DFT results

An atomically thin sheet of Mg2H2O3 (+3% biaxial strain in its plane) was studied in PBEsol, where its elastic strain energy equals 10.75 meV per atom and its avg. in-plane σ2D (tension > 0) equals 5.039 N/m.

Ti4In2NO (space group P-3m1) was studied in r2SCAN, where its computed bandgap energy equals 0.0 eV.

Within SevenNet-l3i5 (machine-learned potential), RuNiAl2 (space group P4mm) (+1% uniaxial strain along [001]) is found to have an elastic strain energy of 0.607 meV per atom and a uniaxial tensile stress (negative in compression) of 1.481 GPa.

CuS (space group No. 131) (+1.6% uniaxial strain along [100]) was studied in WC, where its N(E) within ~0.2 eV of EF equals 0.378 states/eV per atom and its average Fermi velocity equals 6.438 10⁵ m/s.

Within PBE+U, ZrSiO4 (space group Fmmm) is found to have a computed bandgap energy of 4.2 eV. In experiments on ZrSiO4 (I41/amd), the band gap is 7.1 eV (estimate from synchrotron-excited luminescence spectra).

Ga4PSb3 (space group No. 25) was studied in PBEsol, where its average volume per atom equals 26 Å3/atom.

2H-AlN (+1.2% uniaxial strain along [11-20]) was studied in PBE, where its ε(0) equals 9. Experimentally, unstrained AlN (P63mc) has a static permittivity of 8.8 (at 10 GHz).

Within r2SCAN, Hf2Pb3C3Sn2 (space group No. 160) (on the lattice of Ge2Pb3C3Sn2) is found to have a N(E) within ~0.2 eV of EF of 0.435 states/eV per atom.

Within PBE+D3(BJ), SiC3 (space group No. 25) is found to have an average volume per atom of 12 Å3/atom.

Fe4N (space group No. 215) was studied in PBEsol, where its cell parameter a equals 3.739 Å, its mass per unit volume equals 7.543 g/cm3, its average nearest-neighbor distance ⟨dNN⟩ equals 1.753 Å and its closest interatomic contact involving iron equals 1.753 Å. In the lab, Fe4N (P-43m) shows a = 3.797 Å. In the lab, Fe4N (roaldite, γ', Pm-3m) shows a density of 7.21 g/cm³.

Mg2CdZnTe4 (space group No. 6) was studied in PBE+D3+SOC, where its computed bandgap energy equals 1.3 eV.

Within optB88-vdW, MoAg (space group Cmmm) is found to have a N(E) within ~0.2 eV of EF of 0.700 states/eV per atom and an average Fermi velocity of 5.472 10⁵ m/s.

Within PW91, Pt3Fe (space group No. 123) (+3.6% biaxial strain in the (001) plane) is found to have a N(E) within ~0.4 eV of EF of 0.924 states/eV per atom and a maximum spin magnetic moment on a single atom of 3.364 Bohr magnetons. As measured, unstrained Pt3Fe (Cu3Au type, Pm-3m) has an ordered moment of 3.3 μB (for Fe, atomically ordered, neutron diffraction).

Within PBE, Ta4MnS8 (space group No. 194) (+2.4% biaxial strain in the (0001) plane, other dimensions held) (remark: doubtful) is found to have a N(E) within ~0.4 eV of EF of 0.362 states/eV per atom and a spin polarization near the Fermi level of 18.98 %.

Within PBE, WMo (space group No. 67) (+1.5% biaxial strain in the (001) plane) is found to have an average volume per atom of 16 Å3/atom.

B20 NiSi was studied in r2SCAN, where its ΔHf equals -0.4 eV atom⁻¹. When NiSi (Pnma) is measured, the formation enthalpy is -85.772 kJ/mol, or -0.44448 eV/atom.

RuNiCu (space group No. 156) was studied in SevenNet-0 (machine-learned potential), where its ΔHf equals 0.2 eV atom⁻¹.

Mg2SiO4 (space group Fd-3m) (-2% biaxial strain in the (001) plane) was studied in PBEsol, where its mass per unit volume equals 3.612 g/cm3, its average nearest-neighbor distance ⟨dNN⟩ equals 1.773 Å, its shortest Mg–neighbor distance in the first coordination shell equals 2.028 Å, its longest Mg bond length in the first coordination shell equals 2.086 Å and its out-of-plane strain ε⊥ for the (001) orientation equals 1.426 %. As measured, unstrained Mg2SiO4 (ringwoodite, Fd-3m) has a density of 3.56 g/cm³.

Within MACE-MPA-0 (machine-learned potential), Ga4C (space group No. 166) (-1% biaxial strain in the (0001) plane) is found to have an elastic strain energy of 0.741 meV per atom and a mean in-plane stress σ∥ (positive = tensile) of -0.614 GPa.

Ag3In (space group No. 164) (+2.4% biaxial strain in the (0001) plane, other dimensions held) was studied in PET-OMat-S (machine-learned potential) (remark: without LO-TO splitting), where its highest-frequency Γ mode without LO–TO splitting equals 142 1/cm.

VFe6Co5 (space group No. 65) was studied in PBE (remark: doubtful), where its ΔHf equals -0.1 eV atom⁻¹.

Within PBE, TaMo3As4 (space group P-6m2) is found to have an average volume per atom of 17 Å3/atom.

Within rev-vdW-DF2, orthorhombic GeS (space group No. 62) is found to have a computed bandgap energy of 1.1 eV. Experimentally, GeS (Pnma) has a band gap of 1.65 eV.

Within LDA, Sn4SSe2Te (space group No. 6) is found to have a conduction-band effective mass of 0.25 mₑ.

ferberite (FeWO4) (spins alternating (001) planes) was studied in r2SCAN, where its maximum spin magnetic moment on a single atom equals 3.610 Bohr magnetons. In the lab, FeWO4 (P2/c) shows an ordered moment of 4.75 μB (for Fe, at 30 K, by neutron diffraction, on a powder).

Within PBE+D3(BJ), AsVSe4 (space group No. 187) is found to have a ΔHf of -0.2 eV atom⁻¹.

HfSnSe4 (space group Cmmm) was studied in PBEsol, where its mass per unit volume equals 6.460 g/cm3, its average nearest-neighbor distance ⟨dNN⟩ equals 2.635 Å, its cell parameter a equals 8.878 Å, its unit-cell edge length b equals 9.051 Å, its unit cell dimension c equals 3.922 Å and its ⟨dNN⟩ (Sn site, 6-fold coordination) equals 2.697 Å.

Within vdW-DF-cx, fcc Ir is found to have a bulk modulus of 373 GPa. As measured, Ir (Fm-3m) has a bulk modulus of 360 GPa (fcc).

TiCoCl6 (space group No. 146) was studied in r²SCAN+rVV10, where its average volume per atom equals 23 Å3/atom.

InAlAsSb (space group No. 25) (+0.75% biaxial strain in the (100) plane) was studied in SevenNet-0+D3(BJ) (machine-learned potential), where its average volume per atom equals 29 Å3/atom.

Within LDA, Pb8SeTe7 (space group No. 12) (-1.6% uniaxial strain along [010]) is found to have a conduction-band effective mass of 0.11 mₑ.

Within PBEsol, Ga4P2SbAs (space group Cm) (+2.4% biaxial strain in the (001) plane) is found to have an average volume per atom of 23 Å3/atom.